First-principles data

Calculations on (Cd, O)-codoped GaSe (10^16.6 and 10^16 cm⁻³, respectively) grown at 750 °C and an anion share of 1 with HSE06 defect and phase energies in mass-action equilibrium yield a log₁₀ of the solubility C_sol in cm⁻³ of 16.74 and a supersaturation (μ − μ_sat) of -0.0532 eV. With HSE (33% exact exchange) defect energies in mass action, we obtain for GaAs (dopant: Zn, doping density: 10^19.2/cm³, growth: 800 °C at anion share 0.94) (remark: in holes, at the solubility limit) a log₁₀(doping limit/cm⁻³) of 19.52. Calculations on RbScMo2O8 (P-3m1) with DFT-r2SCAN yield an E_ST(h⁺) of 0.68 eV and a self-trapped hole level depth of 1.79 eV. Calculations on HgAs2O6 (#162) with r2SCAN+rVV10 yield a theoretical electronic band gap of 1.51 eV. Calculations on PdHf2S6 (P-3m1) with r2SCAN+rVV10 yield a magnetic moment per atom of 0.00 μB per atom. With r2SCAN+rVV10, we obtain for ZrSiTe (#139) a volume per atom of 22.9 Å3/atom. Measurements on ZrSiTe (P4/nmm) find a volume of 21.66 Å³/atom (295 K, diffraction). With TASK, we obtain for CdSn2Cl6 (#166) a theoretical offset of the lowest direct gap above the band gap from the TASK meta-GGA of 0.14 eV. Calculations on TlAsF6 (#148) with DFT-r2SCAN yield a theoretical minimum direct energy gap of 5.55 eV.